{"compound": "Ta-Nb-Bi compound TaNb3Bi4", "space_group": "Pmm2", "method": "DFT (PBE)", "volume per atom [Å^3/atom]": 23.8}
{"compound": "indium gallium phosphide InGa4P5", "space_group": "R3m", "method": "PET-OMat-S (machine-learned potential)", "volume per atom [Å^3/atom]": 22.0}
{"compound": "Au2CuInSn4", "space_group": "Pmn21", "system": "at 1 GPa", "method": "DFT (PBEsol)", "volume per atom [Å^3/atom]": 22.6}
{"compound": "platinum nickel germanide Pt2NiGe2", "space_group": "Amm2", "system": "2.5 GPa", "method": "PET-OMAD-S (machine-learned potential)", "volume per atom [Å^3/atom]": 14.7}
{"compound": "titanium vanadium molybdenum nitride TiVMoN3", "space_group": "P3m1", "system": "4.5 GPa", "method": "PET-OMAD-S (machine-learned potential)", "volume per atom [Å^3/atom]": 9.0}
{"compound": "Ti-Mo compound TiMo5", "space_group": "P4/mmm", "system": "-1% uniaxial strain parallel to [100]", "method": "CHGNet 0.3.0 (machine-learned potential)", "volume per atom [Å^3/atom]": 15.8}
{"compound": "Cu2O", "space_group": "Pn-3m", "experimental value": "volume = 12.96 Å³/atom (diffraction)", "method": "DFT (PBE)", "volume per atom [Å^3/atom]": 13.2}
{"compound": "cubic CsPbBr3", "space_group": "Pm-3m", "system": "+1.6% uniaxial strain along [111]", "experimental value": "unstrained CsPbBr3 (Pm-3m): volume = 40.45 Å³/atom (diffraction)", "method": "DFT (PBEsol)", "volume per atom [Å^3/atom]": 42.3}
{"compound": "tin germanide SnGe", "space_group": "P63/mmc", "system": "4.5 GPa", "method": "r2SCAN meta-GGA", "volume per atom [Å^3/atom]": 22.5}
{"compound": "antifluorite lithium telluride", "system": "+0.75% uniaxial strain parallel to [001]", "experimental value": "unstrained Li2Te (Fm-3m): volume = 22.93 Å³/atom (diffraction)", "method": "DFT (PBE)", "volume per atom [Å^3/atom]": 23.1}
{"compound": "Ca-Ag compound CaAg", "space_group": "Cmcm", "system": "under biaxial strain of +0.5% in the (001) plane", "experimental value": "unstrained CaAg (Cmcm): volume = 27.22 Å³/atom (diffraction)", "method": "MACE-MPA-0 (machine-learned potential)", "volume per atom [Å^3/atom]": 27.5}
{"compound": "bismuth ruthenium iron oxide Bi2RuFeO6", "space_group": "Pmm2", "method": "PET-OMat-S (machine-learned potential)", "remark": "doubtful: it relaxed to a cell whose proportions differ from the given one's by over 8%", "volume per atom [Å^3/atom]": 14.7}
{"compound": "Ca-Al-Pb compound CaAl2Pb2", "space_group": "P-3m1", "method": "DFT (PBEsol)", "volume per atom [Å^3/atom]": 26.8}
{"compound": "tantalum vanadium carbide Ta2VC3", "space_group": "C2/m", "system": "ordered C2/m structure", "method": "r2SCAN meta-GGA", "volume per atom [Å^3/atom]": 10.5}
{"compound": "Ni-Pd compound Ni3Pd", "space_group": "Pmmn", "system": "non-spin-polarized", "method": "DFT (PBE)", "volume per atom [Å^3/atom]": 12.1}
{"compound": "α-Ti", "space_group": "P63/mmc", "experimental value": "volume = 17.66 Å³/atom (diffraction)", "method": "DFT (PBEsol)", "volume per atom [Å^3/atom]": 16.7}
{"compound": "t-zirconium dioxide", "system": "under biaxial strain of -1.2% in the (001) plane", "experimental value": "unstrained ZrO2 (P42/nmc): volume = 11.13 Å³/atom (diffraction)", "method": "rigid-ion Morse (force field)", "remark": "doubtful", "volume per atom [Å^3/atom]": 10.8}
{"compound": "MgGeN2", "space_group": "R-3m", "system": "+1% biaxial strain in the (0001) plane", "method": "vdW-DF-C09", "volume per atom [Å^3/atom]": 9.9}
{"compound": "Rb2GeSnIBr5", "space_group": "Pmmm", "method": "DFT (PBEsol)", "volume per atom [Å^3/atom]": 36.1}
{"compound": "indium aluminum antimonide In2AlSb3", "space_group": "P3m1", "method": "DFT-LDA", "volume per atom [Å^3/atom]": 31.6}
{"compound": "barium calcium niobium oxide BaCaNb2O6", "space_group": "Fm-3m", "method": "MACE-MPA-0 (machine-learned potential)", "volume per atom [Å^3/atom]": 13.7}
{"compound": "Ag-Al compound AgAl4", "space_group": "P-6m2", "method": "EAM (force field)", "remark": "doubtful: it relaxed to a cell whose proportions differ from the given one's by over 8%", "volume per atom [Å^3/atom]": 16.9}
{"compound": "TaNbP2", "space_group": "Imm2", "system": "+0.5% biaxial strain in the (001) plane", "method": "SevenNet-l3i5 (machine-learned potential)", "volume per atom [Å^3/atom]": 16.1}
{"compound": "antifluorite magnesium germanide", "space_group": "Fm-3m", "method": "DFT (PBEsol)", "volume per atom [Å^3/atom]": 21.4}
{"compound": "chlorargyrite (silver chloride)", "experimental value": "volume = 21.33 Å³/atom (diffraction)", "method": "r²SCAN+rVV10", "volume per atom [Å^3/atom]": 20.8}
{"compound": "manganese indium tin carbide Mn6InSnC2", "space_group": "P4/mmm", "method": "DFT (PBEsol)", "volume per atom [Å^3/atom]": 11.4}
{"compound": "CdIn4As4S", "space_group": "R3m", "method": "DFT (PBEsol)", "volume per atom [Å^3/atom]": 27.6}
{"compound": "HfZrCN", "space_group": "R3m", "method": "PET-OMat-S (machine-learned potential)", "volume per atom [Å^3/atom]": 12.4}
{"compound": "rhenium diboride", "space_group": "P63/mmc", "system": "8 GPa", "method": "PET-OMat-S (machine-learned potential)", "volume per atom [Å^3/atom]": 8.9}
{"compound": "Mn-Ni-Zn compound Mn2NiZn", "space_group": "P4/mmm", "method": "DFT (PBEsol)", "volume per atom [Å^3/atom]": 12.3}
{"compound": "diplatinum silicide", "space_group": "I4/mmm", "system": "+3.6% uniaxial strain parallel to [100]", "experimental value": "unstrained Pt2Si (I4/mmm): volume = 15.49 Å³/atom (diffraction)", "method": "DFT (PBE)", "volume per atom [Å^3/atom]": 15.9}
{"compound": "Ba3WO6", "space_group": "Fm-3m", "method": "PET-MAD-S 1.6 (machine-learned potential)", "volume per atom [Å^3/atom]": 17.3}